First-principles data

formula	space group	system	theory	remark	result	lab value
triclinic YCoGaTe5	#2	-	r²SCAN+rVV10	-	mass density 5.98 g/cm3; energy relative to competing phases 61 meV atom⁻¹; E_coh 3.77 eV atom⁻¹; density of states at the Fermi energy 0.23 per eV per atom	-
tetragonal Mn2Co4SiAs	#123	-	r²SCAN	-	shear elastic modulus 107 GPa; Young's modulus E 275 GPa	-
(10-10) hexagonal Zn2FeScO5 surface	#194	-	r²SCAN+U	-	surface formation energy 1.15 J m-2	-
V3(BO3)2	Pnnm	double counting: following, bands: r2scan, kelvin: 600	r²SCAN+DMFT at 600 K, paramagnetic	-	paramagnetic DFT+DMFT gap 3.7 eV; largest PM-state long-lived site magnetic moment along one axis calculated with DMFT 2.95 Bohr magnetons; maximum DMFT instantaneous local moment √⟨m_z²⟩ 3.01 Bohr magnetons	-
monoclinic CeVO4	#13	-	HSE06	-	theoretical band gap 1.31 eV	CeVO4 (I41/amd): band gap 1.8 eV (powder, diffuse reflectance)
trigonal MnSnVO6	#149	-	r²SCAN+U+rVV10	-	formation energy from the elements -2.07 eV atom⁻¹	-
Cu6Ni3W4S20	C2	-	r²SCAN+rVV10	-	formation energy from the elements -0.44 eV atom⁻¹	-
monoclinic YCrMoN4	#11	-	r²SCAN	-	mass density 5.13 g/cm3; energy relative to competing phases 107 meV atom⁻¹; E_coh 5.56 eV atom⁻¹	-
(012) orthorhombic TeS2 surface	#19	-	r²SCAN+D4	-	surface formation energy 0.12 J m-2	-
trigonal Ag2ScSbO5	#143	-	r²SCAN+rVV10	-	theoretical band gap 1.12 eV	-
cubic RbTlGe2Te3	#198	-	HSE06	-	theoretical band gap 1.72 eV	-
orthorhombic Na7Li4Cu3SnTe9	#20	-	HSEsol	-	formation energy from the elements -0.79 eV atom⁻¹	-
tetragonal Hf6Ge	#139	-	r²SCAN	-	formation energy from the elements -0.11 eV atom⁻¹	-
monoclinic Ba5YO6	#12	-	r²SCAN	-	magnetic moment 0.00 μB per atom	-
tetragonal W2RhZn	#129	-	r²SCAN	-	volume per atom 14.7 Å³/atom	-
trigonal MnFeScRhO6	#156	-	r²SCAN+U	-	theoretical minimum direct band gap 1.01 eV	-
rhombohedral Na2Ti4OsVO14	#160	-	r²SCAN+U	-	formation energy from the elements -2.58 eV atom⁻¹	-
Y2ZnGeO6	I-42m	-	r²SCAN	-	theoretical minimum direct band gap 3.78 eV	-
ZnVS3	C2221	-	r²SCAN+rVV10	-	mass density 3.46 g/cm3; energy relative to competing phases 376 meV atom⁻¹; E_coh 3.82 eV atom⁻¹	-
(111) tetragonal TiW4SiB2 surface	#140	-	r²SCAN	-	surface formation energy 3.21 J m-2	-
monoclinic Ge2S4F	#5	-	r²SCAN+rVV10	-	volume per atom 22.2 Å³/atom	-
SrZr2O5	Cmcm	-	r²SCAN	-	volume per atom 15.6 Å³/atom	-
tetragonal Sr5B2C4	#83	-	r²SCAN+rVV10	-	volume per atom 20.4 Å³/atom	-
triclinic FeNb5O14	#1	-	r²SCAN	the magnetic order is undecided	largest atomic magnetic moment 3.80 Bohr magnetons; magnetisation μ_0M 0.07 T; energy of the lowest non-ferromagnetic order relative to the ferromagnetic state -68 meV per magnetic atom	-
tetragonal Cr3Mn3In2	#123	-	r²SCAN	-	magnetic moment 1.01 μB per atom	-
trigonal NaLiMg3S4	#156	-	r²SCAN+rVV10	-	shear elastic modulus 24 GPa; Young's modulus E 62 GPa	-
orthorhombic BaZn2S3	#47	-	r²SCAN	-	formation energy from the elements -1.25 eV atom⁻¹	-
tetragonal V2NiIn5	#127	-	r²SCAN	-	largest atomic magnetic moment 2.54 Bohr magnetons; magnetisation μ_0M 0.00 T; abs(P(E_F)) 0.00 %; energy of the lowest non-ferromagnetic order relative to the ferromagnetic state -426 meV per magnetic atom	-
monoclinic Zn3VO5	#4	-	r²SCAN+U	-	volume per atom 13.1 Å³/atom	-
monoclinic K10MgSc8GeS20	#3	-	GW (G₀W₀@r²SCAN)	-	theoretical band gap 2.36 eV	-
NpPd2Sb	Cm	-	r²SCAN+rVV10	-	volume per atom 21.0 Å³/atom	-
LiCrO3	R3c	(11-20) surface	r²SCAN	-	workfunction 5.91 eV	-